First-principles data

hexagonal gadolinium(III) oxide (P-3m1); DFT-PBEsol; highest spin magnetic moment among all atomic sites 6.759 Bohr magnetons; ΔE (vs. Ia-3 phase) 25.64 meV/atom
copper(II) hexafluorotitanate (P-1), at the lattice parameters of CuSnF6; HSEsol; highest spin magnetic moment among all atomic sites 0.847 Bohr magnetons
copper nickel oxide (Cu7NiO8) (R-3m); PBE+U; highest spin magnetic moment among all atomic sites 1.740 Bohr magnetons
manganese thiophosphate (C2/m); DFT (LDA); highest spin magnetic moment among all atomic sites 4.154 Bohr magnetons; vs measured: ordered moment = 4.43 μB (for Mn, by neutron diffraction)
sodium cobalt vanadium fluoride (Na2CoVF7) (C2/m); DFT (r2SCAN); highest spin magnetic moment among all atomic sites 2.770 Bohr magnetons
Mo2Co intermetallic (Fm-3m); DFT-PBEsol (remark: not the ground state; doubtful); highest spin magnetic moment among all atomic sites 0.003 Bohr magnetons
rubidium potassium iron oxide (Rb2KFeO3) (C2/m); DFT (r2SCAN); highest spin magnetic moment among all atomic sites 3.890 Bohr magnetons
dysprosium platinum silicide (DyPt2Si2) (P4/nmm); DFT-PBEsol; highest spin magnetic moment among all atomic sites 4.698 Bohr magnetons
vanadium chromium boride (V3Cr3B8) (Pmm2); DFT-PBE; highest spin magnetic moment among all atomic sites 0.000 Bohr magnetons
thallium potassium manganese fluoride (TlKMnF4) (I4mm); PBEsol+U; highest spin magnetic moment among all atomic sites 4.531 Bohr magnetons; orientationally averaged effective hole mass (harmonic average) 1.108 m_e
CaMn3O7 (R-3); DFT (r2SCAN); highest spin magnetic moment among all atomic sites 2.930 Bohr magnetons
iron cobalt fluoride (FeCoF4) (Cmmm); vdW-DF-C09; highest spin magnetic moment among all atomic sites 3.732 Bohr magnetons
olivine lithium ferrophosphate, (100) biaxial strain, ε = -0.8%; DFT-PBE (remark: not the ground state); highest spin magnetic moment among all atomic sites 3.601 Bohr magnetons; elastic strain energy 0.895 meV/atom; mean in-plane stress (negative in compression) -1.408 GPa; vs measured: unstrained LiFePO4 (olivine, orthorhombic, Pnma): ordered moment = 4.09 μB (for Fe, quoted from earlier work)
CaNi3Mn4O12 (Im-3); DFT (r2SCAN); highest spin magnetic moment among all atomic sites 2.780 Bohr magnetons
Na4FeO3 (Cc), spins ferromagnetic; WC; highest spin magnetic moment among all atomic sites 3.034 Bohr magnetons
nickel gold silicide (Ni3AuSi6) (R-3m); DFT-PBE; highest spin magnetic moment among all atomic sites 0.000 Bohr magnetons
cesium bismuth vanadium oxide (Cs2BiVO4) (C2); hybrid DFT (HSE06); highest spin magnetic moment among all atomic sites 1.676 Bohr magnetons
cadmium manganese telluride (CdMnTe2) (R3m); DFT (r2SCAN) (remark: not the ground state); highest spin magnetic moment among all atomic sites 4.343 Bohr magnetons
EuLaZn5Sn (Cmcm); PBE+U; highest spin magnetic moment among all atomic sites 6.740 Bohr magnetons
WVSeTe3 (P3m1); rev-vdW-DF2; highest spin magnetic moment among all atomic sites 0.824 Bohr magnetons
L10 FePd (P4/mmm), spins alternating (110) planes; DFT-PBEsol; highest spin magnetic moment among all atomic sites 2.667 Bohr magnetons; ΔE relative to the FM-initialized calculation 310.2 meV per Fe atom; vs measured: FePd (P4/mmm): ordered moment = 3.01 μB (for Fe, extrapolated from room temperature to 0 K, by neutron diffraction)
cesium thallium iron fluoride (Cs2TlFeF6) (Fm-3m); WC; highest spin magnetic moment among all atomic sites 4.036 Bohr magnetons
iridium nickel germanide (IrNiGe4) (I4/mcm); DFT-PBE; highest spin magnetic moment among all atomic sites 0.000 Bohr magnetons
Sr2FeO3F (P4/nmm); DFT-PBEsol; highest spin magnetic moment among all atomic sites 3.287 Bohr magnetons